{"formula": "ScAsSe₂Te", "case": "two-dimensional (2D) nanosheet", "xc": "DFT-PBE", "remark": "doubtful: differences from other cells or methods may come from unequal k-meshes, smearings or other settings; without LO-TO splitting", "top optical phonon [cm-1]": 253}
{"formula": "4H-Cu", "sg": "P63/mmc", "case": "+1.5% uniaxial strain along [11-20]", "xc": "EAM (force field)", "remark": "without LO-TO splitting", "top optical phonon [cm-1]": 259}
{"formula": "Ba₂ScTaO₆", "sg": "P4/mmm", "xc": "DFT-PBEsol", "remark": "without LO-TO splitting", "top optical phonon [cm-1]": 750}
{"formula": "InCuNiSn", "sg": "F-43m", "xc": "PET-OMat-S (machine-learned potential)", "remark": "without LO-TO splitting", "top optical phonon [cm-1]": 147}
{"formula": "Ca₂ZnO₂Cl₂", "sg": "I4/mmm", "case": "at 5 GPa", "xc": "DFT-PBEsol", "remark": "without LO-TO splitting", "top optical phonon [cm-1]": 643}
{"formula": "IrRh", "sg": "P4/mmm", "case": "-2.25% biaxial strain in the (001) plane", "xc": "vdW-DF-cx", "remark": "without LO-TO splitting", "top optical phonon [cm-1]": 227}
{"formula": "Hf₂GeSn", "sg": "R3m", "xc": "PET-OMat-S (machine-learned potential)", "remark": "without LO-TO splitting", "top optical phonon [cm-1]": 200}
{"formula": "YAu₂Tl", "sg": "Fm3̄m", "case": "at 1 GPa", "xc": "DFT-PBEsol", "remark": "without LO-TO splitting", "top optical phonon [cm-1]": 135}
{"formula": "Pt2AgZn", "sg": "P4/mmm", "xc": "PET-OMAD-S (machine-learned potential)", "remark": "without LO-TO splitting", "top optical phonon [cm-1]": 219}
{"formula": "cubic diamond (C)", "lab value": "highest zone-centre phonon 1332.3 cm⁻¹ (diamond, Raman)", "xc": "DFT-PBE", "remark": "without LO-TO splitting", "top optical phonon [cm-1]": 1294}
{"formula": "TiSi4C5", "sg": "Imm2", "xc": "PET-MAD-S 1.6 (machine-learned potential)", "remark": "without LO-TO splitting", "top optical phonon [cm-1]": 882}
{"formula": "TiAl", "sg": "P6̄m2", "case": "+2% biaxial strain in the (0001) plane", "xc": "EAM (force field)", "remark": "without LO-TO splitting", "top optical phonon [cm-1]": 410}
{"formula": "Cd2SSe", "sg": "P63mc", "case": "on the lattice of Hg2SSe", "xc": "Stillinger-Weber (force field)", "remark": "without LO-TO splitting", "top optical phonon [cm-1]": 359}
{"formula": "SiGe₅N₈", "sg": "Pm", "case": "+1.5% uniaxial strain along [001], other dimensions held", "xc": "PET-OMat-S (machine-learned potential)", "remark": "without LO-TO splitting", "top optical phonon [cm-1]": 893}
{"formula": "Ru3HgC", "sg": "Pm-3m", "xc": "DFT-PBE", "remark": "without LO-TO splitting", "top optical phonon [cm-1]": 437}
{"formula": "Li₂Cu₂SeTe", "sg": "P4mm", "xc": "PET-OMAD-S (machine-learned potential)", "remark": "without LO-TO splitting", "top optical phonon [cm-1]": 314}
{"formula": "CdPbSe₂", "sg": "P4/mmm", "xc": "PET-OMat-S (machine-learned potential)", "remark": "without LO-TO splitting", "top optical phonon [cm-1]": 110}
{"formula": "Sc₃LaN", "sg": "Pm3̄m", "xc": "DFT (LDA)", "remark": "without LO-TO splitting", "top optical phonon [cm-1]": 336}
{"formula": "Zn2HgSeTe2", "sg": "P3m1", "xc": "DFT-PBEsol", "remark": "without LO-TO splitting", "top optical phonon [cm-1]": 192}
{"formula": "hexagonal CrSi₂", "lab value": "highest zone-centre phonon 456 cm⁻¹ (the highest Raman-active mode, at 295 K, by Raman spectroscopy, on a single crystal)", "xc": "PET-OMat-S+D3(BJ) (machine-learned potential)", "remark": "without LO-TO splitting", "top optical phonon [cm-1]": 489}
{"formula": "Mo₉PtTiCu", "sg": "P4mm", "xc": "MACE-MPA-0 (machine-learned potential)", "remark": "without LO-TO splitting", "top optical phonon [cm-1]": 201}
{"formula": "ZrPtSi", "sg": "F4̄3m", "case": "-1% biaxial strain in the (001) plane", "xc": "PET-MAD-S 1.6+D3(BJ) (machine-learned potential)", "remark": "without LO-TO splitting", "top optical phonon [cm-1]": 290}
{"formula": "CdZnSeTe", "sg": "R3m", "case": "-2.4% biaxial strain in the (10-10) plane", "xc": "DFT-PBE", "remark": "without LO-TO splitting", "top optical phonon [cm-1]": 207}
{"formula": "ZnSnGe₂O₄", "sg": "I4mm", "xc": "DFT (LDA)", "remark": "without LO-TO splitting", "top optical phonon [cm-1]": 564}
{"formula": "PtSe2", "case": "sheet, +1.5% biaxial strain in its plane", "xc": "PET-OMat-S (machine-learned potential)", "remark": "without LO-TO splitting", "top optical phonon [cm-1]": 220}
{"formula": "LiNbO3-type MgTiO₃", "lab value": "MgTiO3 (R-3): highest zone-centre phonon 714 cm⁻¹ (powder, 293 K, Raman spectroscopy)", "xc": "SevenNet-0+D3(BJ) (machine-learned potential)", "remark": "without LO-TO splitting", "top optical phonon [cm-1]": 766}
{"formula": "Ga₄PAs₂Sb", "sg": "Cm", "xc": "GFN1-xTB (tight binding)", "remark": "without LO-TO splitting", "top optical phonon [cm-1]": 301}
{"formula": "Cu₄CdMgSn₂S₈", "sg": "P4̄2m", "xc": "PET-OMat-S (machine-learned potential)", "remark": "without LO-TO splitting", "top optical phonon [cm-1]": 353}
{"formula": "GeSi3", "sg": "P3m1", "lab value": "Si0.75Ge0.25 (diamond-type random alloy, Fd-3m): highest zone-centre phonon 502 cm⁻¹ (film, 300 K, Raman scattering)", "xc": "DFT-PBEsol", "remark": "without LO-TO splitting", "top optical phonon [cm-1]": 490}
{"formula": "AgBP₂S₆", "case": "two-dimensional (2D) nanosheet", "xc": "r²SCAN+rVV10", "remark": "without LO-TO splitting", "top optical phonon [cm-1]": 665}
{"formula": "Pb₃HfZr₂O₉", "sg": "Cmmm", "xc": "SevenNet-0 (machine-learned potential)", "remark": "without LO-TO splitting", "top optical phonon [cm-1]": 785}
{"formula": "BiSBr", "case": "two-dimensional (2D) nanosheet", "xc": "DFT-r2SCAN", "remark": "without LO-TO splitting", "top optical phonon [cm-1]": 244}